RbAuCl4 [C2/c] | r2SCAN0 | volume 29.7 Å³ per atom [measured: volume = 29.33 Å³/atom (diffraction)]